compound  symmetry  method  cell volume per atom [A^3/atom]  expt.
orthorhombic perovskite scandium chromite  -  r2SCAN+U  10.0  -
RbTa7Mo2N10  Amm2, no. 38  r2SCAN+rVV10  12.8  -
SbAs3Se6  P21/m, no. 11  HSE06+D3  23.6  -
YBe2AlB12  C2/c, no. 15  r2SCAN meta-GGA  8.3  -
Mg2ZnBeTe4  Pc, no. 7  r2SCAN+rVV10  29.1  -
AuSn2Se4  R-3m, no. 166  r2SCAN+rVV10  24.1  -
LiMgCd2InS5  Pm, no. 6  r2SCAN+rVV10  23.6  -
Th4Ge3  I-43d, no. 220  r2SCAN meta-GGA  27.0  -
Ni2Pd3Te5Se5  Pca21, no. 29  r2SCAN+rVV10  21.0  -
Ru2Ir2Si3P  P21/c, no. 14  r2SCAN meta-GGA  13.6  -
CaCdBe(SO4)F4  Amm2, no. 38  r2SCAN meta-GGA  12.1  -
Ge2Se3S  P42/nmc  r2SCAN+rVV10  25.2  -
V2O5·3H2O  P1, no. 1  r2SCAN meta-GGA  10.5  -
ordered Ba0.5Sr0.5Ca2Ru4Si4  Amm2, no. 38  r2SCAN meta-GGA  20.0  -
V10FeAl  P-3m1  r2SCAN meta-GGA  13.4  -
Na5WSbSe2S6  I-4, no. 82  r2SCAN meta-GGA  26.1  -
CaSn2Te3  P-3m1, no. 164  r2SCAN meta-GGA  32.8  -
Ni4ZnGa6Ge2  R-3m  r2SCAN meta-GGA  14.4  -
Ti3NbC4  Cmmm, no. 65  r2SCAN meta-GGA  10.4  -
ordered Hg0.25Zn0.75S  Pmn21, no. 31  r2SCAN meta-GGA  21.0  -
Ni2Pt2As5  P-6m2  r2SCAN meta-GGA  17.1  -
BeScB3O7  C2221, no. 20  HSE06 hybrid DFT  8.0  -
LiBa3Cu2Se3F3  Pmmn, no. 59  HSE06 hybrid DFT  20.9  -
ordered Cd0.2Zn0.8O  Pna21, no. 33  HSE06 hybrid DFT  12.7  -
VO  Cmcm  r2SCAN+U  10.0  VO (Fm-3m): volume 8.74 Å³/atom (diffraction)
Ti2V2O7  C2/m, no. 12  r2SCAN+U  12.1  -
Cu2PtI3  Imm2  r2SCAN meta-GGA  27.6  -
CaMg15Ge16AsN31  P1, no. 1  r2SCAN meta-GGA  12.1  -
Al2SnS4  Pccn, no. 56  r2SCAN+rVV10  23.1  -
Ta4Au4C3  R-3m  r2SCAN meta-GGA  14.3  -
Ga5Se7  R-3, no. 148  r2SCAN+rVV10  24.7  -
Cu2ReCl6  P21/c, no. 14  r2SCAN+rVV10  21.3  -